First-principles data

Calculations on Ag9Cu3Sn4 in Pm (-3% biaxial strain in the (010) plane) with LDA yield a calculated Eg of 0.00 eV. With HSE, we obtain for ordered CoGa₀.₇₅Al₀.₂₅ in #166 (pressurized to 1.5 GPa) a density of states within about 0.2 eV of the Fermi energy of 0.250 states/eV per atom. With rVV10, we obtain for C₁₈H₁₂N₆NiS₄ in #2 a calculated Eg of 0.90 eV. Calculations on rock-salt InTe (+2% strain applied along the [110] axis) with GGA-PBEsol yield a density of states within about 0.2 eV of the Fermi energy of 0.464 states/eV per atom, a mean carrier speed at the Fermi energy of 9.969 10⁵ m/s, an E_strained − E_unstrained of 1.506 meV/atom and a tension-positive uniaxial stress of 0.823 GPa. With QSGW, we obtain for Ag5Se2Cl in C2/m a calculated Eg of 2.26 eV. With GGA-PBEsol, we obtain for ordered K₀.₅Na₀.₅TaO₃ in #38 (+4.5% biaxial strain in (001), no Poisson relaxation) an E_strained − E_unstrained of 64.50 meV/atom and a ⟨σ∥⟩ (tension positive) of 16.42 GPa. With PET-OMat-S (machine-learned potential), we obtain for FeCuNi₃ in #44 a cell volume per atom of 11.1 Å³ per atom. Calculations on FeCo₉Pt₂ in #156 with GGA-PBEsol yield a calculated Eg of 0.00 eV. With GGA-PBEsol, we obtain for CsNa2PSe4 in I-42m a lowest zone-center optical phonon frequency (negative if imaginary) of 27.76 1/cm. Calculations on rhombohedral BiFeO₃ (shear strain of +1.8% between the [0001] and [11-20] directions) with r2SCAN+rVV10 (remark: doubtful) yield a harmonic mean of the directional hole effective masses of 1.453 m₀. Calculations on V₃Au in #221 with r²SCAN yield an a-axis length of 3.850 Å, a mass per unit volume of 10.18 g/cm^3 and an average nearest-neighbor distance of 2.723 Å. In the lab, V3Au (Pm-3m) shows a = 3.964 Å (diffraction). With GGA-PBEsol, we obtain for Sc₃Rh₂Pt in #123 (remark: doubtful: the k-mesh, or the interpolation on it, may be too coarse) a density of states within about 0.2 eV of the Fermi energy of 0.472 states/eV per atom.